Computed values

We ran r2SCAN meta-GGA on monoclinic GeO$_{2}$ (space group C2/m) and found that its V/N is 12.3 Å^3/atom. Measurements on GeO2 (P42/mnm) find a volume of 9.21 Å³/atom (diffraction).

When the (331) surface plane of cubic K$_{2}$CsP (space group Fm-3m) is calculated with r2SCAN meta-GGA (remark: perhaps lowered by a distortion), the surface energy per unit area is 0.23 J/m^2.

We ran r2SCAN meta-GGA on orthorhombic KCuMoO$_{5}$H (space group Pnma) and found that its bulk elastic modulus is 40 GPa.

We ran r2SCAN+rVV10 on orthorhombic ZrCrSe$_{3}$F (space group Pnma) and found that its V/N is 20.8 Å^3/atom.

We ran HSE06 hybrid DFT on monoclinic MnCoZn$_{4}$Ge$_{3}$Te$_{9}$ (space group Cm) and found that its theoretical E$_{g}$ is 1.70 eV.

When the (110) surface plane of cubic AlCuNiSc (space group F-43m) (spin-restricted) is calculated with r2SCAN meta-GGA, the surface energy per unit area is 1.52 J/m^2.

When tetragonal Au$_{2}$RaS$_{2}$ (space group I4$_{1}$/amd) (light: 405, lifetime: 1, gap: HSE06, bands: semilocal) is calculated with a photovoltaic cell's simulation (drift-diffusion, with HSE06's gap and AMSET on r2SCAN's bands), the monochromatic cell efficiency η at 405 nm is 53.6 %, the open-circuit photovoltage under laser excitation at 405 nm is 2.13 V, the zero-bias spectral responsivity (SR) at a laser wavelength of 405 nm is 312 mA/W and the fill factor under 405 nm laser illumination is 81 %.

When triclinic HfIn$_{2}$O$_{5}$ (space group P-1) is calculated with r2SCAN meta-GGA, the V/N is 12.7 Å^3/atom.

When triclinic GaSiAsO$_{5}$ (space group P1) is calculated with r2SCAN+rVV10, the density is 4.04 g/cc and the atomization energy per atom is 5.33 eV per atom.

When α-V$_{2}$Cu$_{2}$O$_{7}$ is calculated with r2SCAN+U, the rigidity modulus is 29 GPa and the Young's modulus E is 78 GPa.

We ran r2SCAN+rVV10 on LaRuF7 (space group P21/c) and found that its density is 5.33 g/cc, its decomposition energy ΔE$_{d}$ (compound minus competing phases) is 2 meV atom⁻¹ and its atomization energy per atom is 5.01 eV per atom.

When hexagonal Fe$_{2}$ScGe (space group P6$_{3}$/mmc) is calculated with r2SCAN meta-GGA, the largest site-resolved magnetic moment is 2.42 μ_B, the μ_0M_s is 0.78 T, the magnitude of the spin polarisation of the Fermi-level density of states is 51 % and the FM stabilisation energy against the most favourable competing order is 42 meV per magnetic atom.

We ran r2SCAN meta-GGA on triclinic Ru$_{4}$Nb$_{5}$B (space group P-1) and found that its V/N is 14.9 Å^3/atom.

We ran r2SCAN+U on monoclinic Ni$_{3}$GdO$_{6}$ (space group P2$_{1}$/c) and found that its rigidity modulus is 53 GPa and its Young's modulus E is 136 GPa.

When MnFeRuSn (space group I-4m2) is calculated with r2SCAN meta-GGA, the V/N is 14.9 Å^3/atom.

When Co5Ni2In11 (space group F222) is calculated with r2SCAN meta-GGA, the ΔH$_{f}$ is -0.01 eV per atom.